Computed values

Compound  Symmetry  System  observed  Functional  Result
NiTaVO6  C2/m, monoclinic  -  -  r2SCAN  shear modulus 80 GPa; Young's modulus 205 GPa
Ti4RuOs3  P4/mmm, tetragonal  -  -  r2SCAN  calculated band gap 0.00 eV
Cu3Au3Nb2Te8  R3m, rhombohedral  temperature: 300  -  r2SCAN  lattice thermal conductivity along c at 300 K by the Boltzmann equation in r2SCAN 2.07 W/(m K)
LiNb3O8  C2/c  -  LiNb3O8 (P21/c): band gap = 3.76 eV (powder, diffuse reflectance)  HSE06  calculated band gap 4.46 eV
CaSn4Te5  Cmmm, orthorhombic  -  -  HSE06  calculated band gap 0.50 eV
RbSn16Si3Sb3  R3m, rhombohedral  -  -  r2SCAN  energy of formation 0.10 eV/atom
Mo2Ru  I4/mmm, tetragonal  -  -  r2SCAN  bulk modulus 274 GPa
NaSb5Te8  P2/m, monoclinic  temperature: 600, bands: hse06, carriers: holes, doping: 19  -  r2SCAN's bands fitted to HSE06's (with spin-orbit coupling)  band gap of the bands used, in HSE06 with spin-orbit coupling 0.34 eV